Simulation summary

Within HSE06@PBE, ZnAl2ZrN4 (space group Pm) (under 3 GPa) is found to have a calculated Eg^dir of 3.896 eV.

Within HSE06@PBE, an ultrathin sheet of Zr2SnPtSe8 is found to have a calculated Eg^dir of 0.927 eV.

Within PBEsol, an ultrathin sheet of Al5Ga3Te4Se4 (biaxial strain ε∥ = +0.8%) is found to have a mean distance to the closest neighbouring atom of 2.527 Å, a height difference Δz between the highest and lowest atoms of 4.955 Å, a d_min(Al–first shell) of 2.482 Å and a longest center-to-vertex distance in the Al coordination polyhedron of 2.637 Å.

An ultrathin sheet of ZrNCl (uniaxially strained in-plane by +1.5%, normal to a shortest lattice vector, remaining dimensions unchanged) was studied in SevenNet-0 (machine-learned potential), where its strain energy per atom equals 1.513 meV atom⁻¹ and its σ2D (uniaxial, tensile positive) equals 1.656 N/m.

An ultrathin sheet of C (biaxial strain ε∥ = +1%) was studied in r2SCAN, where its strain energy per atom equals 6.648 meV atom⁻¹ and its avg. in-plane σ2D (tension > 0) equals 4.093 N/m.

Be (space group P6_3/mmc) was studied in PBEsol, where its atomic volume equals 7.9 Å^3/atom. Experimentally, it has a volume of 8.11 Å³/atom (diffraction).

Within PBEsol, LuIn3 (space group Pm-3m) (lattice parameters set to LaIn3 values) is found to have a modulus of rigidity (Hill average) of 14.07 GPa, a VRH-averaged elastic modulus E of 36.94 GPa, a single-crystal elastic constant C11 of 53.14 GPa, a single-crystal elastic constant C12 of 22.70 GPa, a single-crystal elastic constant C44 of 13.35 GPa and a ν_VRH of 0.313.

Within PBEsol, In2Ga2Se3Te (space group Fmm2) ([010], [001] shear strain component = +3.6%) is found to have a mean distance to the closest neighbouring atom of 2.641 Å, a d_min(Te–first shell) of 2.638 Å and a longest center-to-vertex distance in the Te coordination polyhedron of 2.638 Å.

AgCuIn (space group I4mm) (under uniaxial strain of +0.5% in the [001] direction) was studied in r2SCAN, where its density of electronic states g(E) within roughly 0.2 eV on either side of the Fermi level equals 0.234 states/eV per atom and its mean magnitude of the group velocity on the Fermi surface equals 12.66 10⁵ m/s.

rhombohedral KNbO3 ((0001)-plane biaxial strain: +1%) was studied in SCAN, where its electron effective mass equals 0.91 m_0.

Ca2CoVO6 (space group P4/mmm) was studied in SevenNet-0 (machine-learned potential), where its softest optical mode frequency at q = 0 (negative if unstable) equals -191.2 cm-1.

TeSe3 (space group P4/mmm) (under uniaxial strain of +0.8% in the [001] direction) was studied in PBEsol, where its softest optical mode frequency at q = 0 (negative if unstable) equals 58.69 cm-1.

cubic InN was studied in LDA, where its atomic volume equals 15.3 Å^3/atom. In the lab, InN (P63mc) shows a volume of 15.39 Å³/atom (diffraction).

Within MACE-MPA-0 (machine-learned potential), NaLiNb2O6 (space group R3) ((11-20)-plane biaxial strain: +1.5%) is found to have an atomic volume of 12.2 Å^3/atom.

Within r2SCAN, InGaNSb (space group R3m) is found to have an atomic volume of 21.7 Å^3/atom.

An ultrathin sheet of BiSbS3 was studied in TPSS (remark: doubtful: it includes the strain energy of another functional's geometry), where its E_form equals -0.31 eV/atom.

ZrSi2O6 (space group C222) (under uniaxial strain of +2% in the [100] direction, other dimensions fixed) was studied in PBE, where its calculated Eg^dir equals 5.208 eV.

SnMgO2 (space group P4mm) was studied in PBE+D3(BJ), where its atomic volume equals 17.1 Å^3/atom.

Within PET-OMAD-S (machine-learned potential), SnPb4CGe4 (space group R3m) is found to have a single-crystal elastic constant C44 of 15.60 GPa, a ν_VRH of 0.328, a polycrystalline P-wave velocity of 3.103 km/s, a shear sound speed (polycrystalline) of 1.571 km/s and a Debye temperature from elastic constants of 172.1 K.

CsKMgSe2 (space group P-4m2) was studied in r2SCAN, where its softest optical mode frequency at q = 0 (negative if unstable) equals 51.84 cm-1.

Ni4As3Bi (space group Pmm2) (under uniaxial strain of -1% in the [100] direction) was studied in MACE-MPA-0 (machine-learned potential), where its atomic volume equals 15.8 Å^3/atom.

ZrWMo4N6 (space group P3m1) (under uniaxial strain of +3% in the [1-100] direction, other dimensions fixed) was studied in PBEsol, where its density of electronic states g(E) within roughly 0.4 eV on either side of the Fermi level equals 0.433 states/eV per atom, its strain energy per atom equals 15.21 meV atom⁻¹ and its σ_uniaxial (tensile > 0) equals 15.95 GPa.

Within r2SCAN, LaMnO3 (space group Pm-3m) is found to have a calculated band-gap energy of 0.00 eV. As measured, LaMnO3 (perovskite, Pnma) has a band gap of 1.1 eV.

Ba4HfZrTi2O12 (space group Amm2) ((100)-plane biaxial strain: -2%) was studied in PBE, where its atomic volume equals 13.8 Å^3/atom.